α-BIBO [C2, no. 5] / r2SCAN+D3, Reuss's bound, as under hydrostatic pressure / bulk modulus 29 GPa; vs experimental value: bulk modulus 38 GPa (high-pressure powder XRD)
alpha-stannous selenide [Pnma, no. 62] / r2SCAN0, Reuss's bound, as under hydrostatic pressure / bulk modulus 21 GPa; vs experimental value: bulk modulus 39.8 GPa (GeS-type orthorhombic (Phase I), powder, 300 K, EOS fit to synchrotron XRD P-V data)
Ba2YCu3O7 [Pmmm] / optB86b-vdW / bulk modulus 125 GPa; vs experimental value: bulk modulus 125 GPa (adiabatic; optimal oxygen content, O7-δ)
γ'-MoC [P63/mmc] / r2SCAN+D4 / bulk modulus 354 GPa
wurtzite ZnO [P63mc] / vdW-DF3-opt2 / bulk modulus 138 GPa; vs experimental value: bulk modulus 142.6 GPa (wurtzite)
dicalcium ferrite [Pnma, no. 62] / revPBE+D3 / bulk modulus 122 GPa
cobaltosic oxide [Fd-3m, no. 227] / AM05 / bulk modulus 226 GPa; vs experimental value: bulk modulus 190 GPa
skutterudite PrRu4P12 / vdW-DF3-opt2 / bulk modulus 168 GPa; vs experimental value: bulk modulus 207 GPa (filled skutterudite)
rock-salt silver monochloride [Fm-3m, no. 225] / B3LYP / bulk modulus 37 GPa; vs experimental value: bulk modulus 46.3 GPa (230 K, derived from single-crystal elastic constants)
rutile germanium(IV) oxide / r2SCAN, Reuss's bound at 300 K / bulk modulus 231 GPa; vs experimental value: bulk modulus 265 GPa (rutile, single crystal, isothermal, K' assumed 4, diamond anvil cell XRD)
tetragonal zircon BiVO4 [I41/amd] / revPBE+D3 / bulk modulus 116 GPa; vs experimental value: BiVO4 (C2/c): bulk modulus 150 GPa
calcium titanosilicate [C2/c, no. 15] / PBE0, Reuss's bound, as under hydrostatic pressure / bulk modulus 131 GPa; vs experimental value: bulk modulus 131.4 GPa (titanite structure, A2/a, isothermal, high-pressure phase, fit to data above 3.6 GPa, K' fixed at 4, high-pressure X-ray diffraction)
platinum diarsenide [Pa-3, no. 205] / PBE0 / bulk modulus 162 GPa; vs experimental value: bulk modulus 224 GPa (cubic pyrite, powder, synchrotron X-ray diffraction in diamond anvil cell)
sodium bromate [P213, no. 198] / r2SCANh / bulk modulus 33 GPa; vs experimental value: bulk modulus 30.9 GPa (single crystal, 298 K, from single-crystal elastic constants)
TbB4 [P4/mbm] / revPBE+D3 / bulk modulus 188 GPa; vs experimental value: bulk modulus 176.1 GPa (powder, 295 K, diamond-cell XRD to 10 GPa)
CeVO4 [I41/amd] / B3LYP / bulk modulus 111 GPa; vs experimental value: bulk modulus 125 GPa (zircon, powder, 300 K, high-pressure synchrotron XRD)
AlTi4N3 MAX phase / vdW-DF3-opt2 / bulk modulus 207 GPa; vs experimental value: bulk modulus 216 GPa (powder, synchrotron X-ray diffraction in a diamond anvil cell to 55 GPa)
wurtzite gallium mononitride / B3LYP / bulk modulus 183 GPa; vs experimental value: bulk modulus 203 GPa (wurtzite)
manganese tungsten oxide [P2/c, no. 13] / PBE+D3 (remark: D3 may have made this false) / bulk modulus 129 GPa; vs experimental value: bulk modulus 131 GPa (single crystal, high-pressure single-crystal diffraction of Macavei and Schulz)
perovskite NaOsO3 / vdW-DF2 / bulk modulus 143 GPa; vs experimental value: bulk modulus 152 GPa (orthorhombic perovskite, synchrotron XRD compression to 41 GPa)
eta-TiNi3 [P63/mmc, no. 194] / RPBE / bulk modulus 177 GPa
coulsonite (FeV2O4) / optB88-vdW / bulk modulus 189 GPa
PGO [P3, no. 143] / PBE+D3 / bulk modulus 29 GPa; vs experimental value: bulk modulus 39.51 GPa (trigonal, single crystal, 298 K, Hill average of single-crystal constants, adiabatic, ultrasonic pulse)
β-HfB2O5 / LAK / bulk modulus 240 GPa; vs experimental value: bulk modulus 223 GPa (single crystal, synchrotron single-crystal X-ray diffraction in a diamond anvil cell)
Nb2SnC MAX phase [P63/mmc] / PET-MAD, Reuss's bound at 300 K, on a structure that the potential relaxed and DFT didn't / bulk modulus 122 GPa; vs experimental value: bulk modulus 180 GPa (MAX phase)
cubic scandium(III) fluoride / vdW-DF-cx / bulk modulus 93 GPa; vs experimental value: bulk modulus 60 GPa (powder, high-pressure diffraction in silicone oil)
rutile NiF2 [P42/mnm] / optB86b-vdW / bulk modulus 118 GPa; vs experimental value: bulk modulus 119.75 GPa (298 K, isothermal)
NiSO4·H2O [C2/c] / HSEsol, Reuss's bound, as under hydrostatic pressure / bulk modulus 65 GPa; vs experimental value: bulk modulus 60 GPa (monoclinic kieserite type (alpha), high-pressure crystallography)
iron(II) metasilicate orthopyroxene / RPBE / bulk modulus 84 GPa; vs experimental value: bulk modulus 100 GPa (orthoferrosilite)
PbAlO(BO3) [Pnma] / r2SCAN0, Reuss's bound, as under hydrostatic pressure / bulk modulus 86 GPa
metallic silver [Fm-3m, no. 225] / PBE+D3 / bulk modulus 112 GPa; vs experimental value: bulk modulus 105 GPa
face-centered cubic elemental lead / HSE06 / bulk modulus 45 GPa; vs experimental value: bulk modulus 41 GPa